{"compound": "MgGeO2", "space_group": "P4mm", "method": "revTPSS", "remark": "doubtful", "orientationally averaged effective hole mass (harmonic average) [m0]": 1.568}
{"compound": "monoclinic CDP", "space_group": "P2_1/m, no. 11", "system": "uniaxially strained by -4.5% along [001]", "method": "DFT-r2SCAN", "mean atomic volume [A^3/atom]": 14.3, "observed": "unstrained CsH2PO4 (P21/m): volume 14.67 Å³/atom (diffraction)"}
{"compound": "Pt3Zn3Sb2", "space_group": "Pmm2, no. 25", "system": "under 2 GPa", "method": "optB88-vdW", "remark": "doubtful: it relaxed to a cell whose proportions differ from the given one's by over 8%", "density of electronic states g(E) within roughly 0.2 eV on either side of the Fermi level [states/eV per atom]": 0.375}
{"compound": "ordered BaAl0.25Ga0.75SiH", "space_group": "P3m1, no. 156", "method": "DFT-PBE", "orientationally averaged effective hole mass (harmonic average) [m0]": 0.491}
{"compound": "Sr2MnO4", "space_group": "I4/mmm", "system": "+3.38% shear strain between [100] and [001]", "method": "DFT (LDA)", "remark": "doubtful", "orientationally averaged effective hole mass (harmonic average) [m0]": 2.909}
{"compound": "ordered Ba0.5Sr0.5ZrO3", "space_group": "Amm2, no. 38", "method": "rigid-ion Morse (force field)", "remark": "doubtful", "bulk modulus K [GPa]": 181}
{"compound": "SnSi3C2Ge2", "space_group": "P3m1", "method": "GFN1-xTB (tight binding)", "mean atomic volume [A^3/atom]": 16.5}
{"compound": "Sn3ZnO4", "space_group": "Pmm2, no. 25", "system": "+2% (001) biaxial strain", "method": "PBE+D3(BJ)", "strain energy [meV/atom]": 5.836, "⟨σ∥⟩ (tension positive) [GPa]": 2.821}